Calculated properties

ordered W<sub>0.4</sub>Mo<sub>0.6</sub>N (P-6m2); TPSS; density of states within about 0.4 eV of the Fermi level 0.573 states/eV per atom
AlIn<sub>2</sub>P<sub>2</sub>Sb(010) slab (Imm2), 8.6 Å film; DFT-LDA; electron affinity 4.24 eV
Al3InP2As2 (Fmm2); GGA-PBEsol; density 3.715 g/cm³; mean distance to the nearest neighbour 2.418 Å; lattice constant a 8.010 Å; lattice constant b 8.032 Å; lattice constant c 11.33 Å; mean distance from In to its 4 nearest neighbours 2.576 Å
Ti2VFe3 (P-3m1); GGA-PBEsol; calculated band gap 0.00 eV
GeSeSn<sub>2</sub>Te<sub>2</sub> (P3m1); WC; calculated band gap 0.21 eV
Sc3RuC4 (Immm), (100) surface, 6.6 Å film; GGA-PBEsol; surface energy 2.27 J/m²
wurtzite AlSb (P63mc), (11-20) surface, 4.4 Å film; HSE06@PBE; ionization potential 5.67 eV [observed: AlSb (F-43m): ionisation energy = 5.2 eV]
B2 cobalt monoaluminide(110) slab (Pm-3m), 18.1 Å film; GGA-PBE; density of states within about 0.2 eV of the Fermi level 0.498 states/eV per atom
LaMnSi2 (Cmcm); GGA-PBEsol; energy of formation -0.65 eV per atom
CuPt-type In<sub>0.5</sub>Ga<sub>0.5</sub>As(11-20) slab, 4.2 Å film; GGA-PBE; electron affinity 3.67 eV
AlB2-type yttrium diboride; GGA-PBEsol; lattice constant a 3.272 Å; lattice constant c 3.818 Å; density 5.185 g/cm³; mean distance to the nearest neighbour 2.155 Å; shortest distance between two atoms 1.889 Å [observed: a = 3.304, c = 3.846 Å (AlB2 type), density = 5.05 g/cm³ (AlB2 type, calculated from lattice parameters)]
ordered W<sub>0.5</sub>Mo<sub>0.5</sub>Se<sub>0.5</sub>Te<sub>1.5</sub> (P3m1), vanadium at the tungsten position, 1 in 4; PET-OMat-S (machine-learned potential) (remark: doubtful: it includes the strain energy of another functional's geometry); substitution energy -0.67 eV
ClGaTe (Pnnm); PBE+D3; hole mass (harmonic mean over directions) 0.357 m_e
6R-calcium disilicide (R-3m), Al<sub>Si</sub> defect (site 1 of 2), 6.25% Al; GGA-PBEsol; lattice constant a 3.886 Å; lattice constant c 29.72 Å; mean distance from the doped site to its 3 nearest neighbours 2.395 Å; change in volume per atom 1.274 %
Co<sub>7</sub>Fe (P-6m2); SevenNet-l3i5 (machine-learned potential); energy of formation -0.02 eV per atom
moncheite (platinum ditelluride), (10-10) slab, 3.5 Å film; GGA-PBE; ionization potential 4.33 eV
3C-elemental silver; GGA-PBEsol; volume 16.6 Å³ per atom [observed: volume = 17.05 Å³/atom (293 K, diffraction)]
aluminium niobate (AlNbO<sub>4</sub>) (Pbcn), (010) slab, 16.9 Å film; r²SCAN; ionization potential 7.08 eV
zinc-blende ZnS (F-43m); HSE; calculated band gap 3.23 eV [observed: band gap = 3.6 eV (sphalerite)]
ordered ScTaAl<sub>1.5</sub>Ga<sub>0.5</sub>Si<sub>2</sub> (C2); GGA-PBEsol (remark: doubtful: it includes the strain energy of another functional's geometry); energy of formation -0.33 eV per atom
palladosilicide (dipalladium silicide), (10-10) slab, 5.6 Å film; DFT-LDA (remark: doubtful); density of states within about 0.2 eV of the Fermi level 0.323 states/eV per atom
NbO<sub>4</sub>W (I-4m2); PET-OMAD-S (machine-learned potential); bulk modulus 210 GPa
Al<sub>4</sub>As<sub>3</sub>BiO<sub>12</sub> (R3m); MACE-MPA-0 (machine-learned potential); energy of mixing from BiAlO3 and AsAlO3 in the R3m structure 11.57 meV/atom
InGaAl2N4 (P3m1), (11-20) surface, 6.5 Å film; HSE06@PBE; calculated smallest direct gap 2.398 eV